Computed values

BTe3O3F15 (space group P63/m), +1.5% biaxial strain in the (0001) plane / rVV10 / volume 15 Å³/atom; vs experiment: unstrained BTe3O3F15 (P63/m): volume = 15.40 Å³/atom (diffraction)
tantalum rhodium gold antimonide Ta12RhAuSb2 (space group Pmm2) / r2SCAN+SOC / volume 18 Å³/atom
Sr-Ag-Al-Ga compound SrAgAl3Ga3 (space group P4mm), -0.5% (100) biaxial strain / r2SCAN / volume 20 Å³/atom
Zn8S5Se2Te (space group P3m1) / PET-OMat-S (machine-learned potential) / volume 22 Å³/atom
zirconium titanium platinum silicide ZrTi2Pt3Si3 (space group P3m1), -1% (0001) biaxial strain / PBEsol / volume 17 Å³/atom
Al3BN2P2 (space group P3m1) / SevenNet-l3i5 (machine-learned potential) / volume 13 Å³/atom
magnesium lead tin selenide MgPbSnSe3 (space group P3m1) / MACE-MPA-0 (machine-learned potential) / volume 26 Å³/atom
zirconium titanium tungsten nitride Zr2TiWN4 (space group C2/m), -1% (100) biaxial strain / r2SCAN / volume 11 Å³/atom
scandium aluminum oxide ScAlO3 (space group R-3) / PBEsol / volume 10 Å³/atom; vs experiment: ScAlO3 (Pnma): volume = 9.30 Å³/atom (diffraction)
VWTa2C4 (space group R-3m) / PBEsol / volume 10 Å³/atom
Pd-Au-Cu-Sn compound Pd4AuCuSn4 (space group Pm), uniaxially strained by +1.2% along [010] / HSE06 / volume 19 Å³/atom
C24H18N6 (space group P-1), at 1 GPa / rVV10 / volume 9 Å³/atom; vs experiment: C24H18N6 (P-1) at ambient pressure: volume = 10.20 Å³/atom (298 K, diffraction)
scandium zirconium nitride Sc8ZrN6 (space group R-3), 1.5 GPa / PBEsol / volume 14 Å³/atom
Ta-Ru-Co compound Ta2Ru5Co (space group P4/mmm) / r2SCAN / volume 14 Å³/atom
Mg3CdHgSeTe4 (space group Cm) / r2SCAN / volume 33 Å³/atom
potassium gold titanium selenide K2Au2TiSe4 (space group C222) / SevenNet-l3i5+D3(BJ) (machine-learned potential) / volume 26 Å³/atom
W-Mo compound W4Mo3 (space group R-3m) / r2SCAN / volume 16 Å³/atom
niobium sulfide NbS (space group P-6m2), +1% (10-10) biaxial strain / r2SCAN / volume 16 Å³/atom; vs experiment: unstrained NbS (P-6m2): volume = 15.55 Å³/atom (diffraction)
Cr-Pd compound CrPd8 (space group I4/mmm), ferromagnetic (101) planes stacked antiferromagnetically / PBEsol / volume 14 Å³/atom
Ba-Ru-Ga compound BaRu2Ga5 (space group Immm), +1% (001) biaxial strain / PBEsol / volume 19 Å³/atom
Nb-V compound Nb5V2 (space group R-3m) / PBEsol / volume 16 Å³/atom
barium copper oxide BaCu2O2 (space group I41/amd) / vdW-DF3-opt2 / volume 16 Å³/atom; vs experiment: volume = 16.48 Å³/atom (diffraction)
scandium carbide Sc4C3 (space group I-43d), -0.8% (110) biaxial strain / PBEsol / volume 13 Å³/atom
niobium germanide NbGe2 (space group I4/mmm), -1.5% (001) biaxial strain / HSE06 / volume 16 Å³/atom
ordered Si0.5Ge0.4Sn0.1 (space group Imm2), 2 GPa / r2SCAN / volume 22 Å³/atom
scandium gallium aluminum nitride Sc2GaAlN4 (space group I-4), uniaxially strained by +1.5% along [110] / r2SCAN / volume 13 Å³/atom
Ta-V compound Ta7V (space group R-3m) / optB88-vdW / volume 18 Å³/atom
ZnGeO3 (space group R32) / rigid-ion Morse (force field) / volume 10 Å³/atom
Ti2VS4Te2 (space group P3m1) / r2SCAN+D3(BJ) / volume 22 Å³/atom
ullmannite-type IrBiSe, uniaxially strained by +1.6% along [111] / SevenNet-l3i5 (machine-learned potential) / volume 22 Å³/atom
zinc telluride ZnTe (space group P6422), -2.4% (11-20) biaxial strain / PBEsol / volume 24 Å³/atom; vs experiment: unstrained ZnTe (F-43m): volume = 28.22 Å³/atom (diffraction)
In3Ga4BN8 (space group P3m1) / GFN1-xTB (tight binding) / volume 13 Å³/atom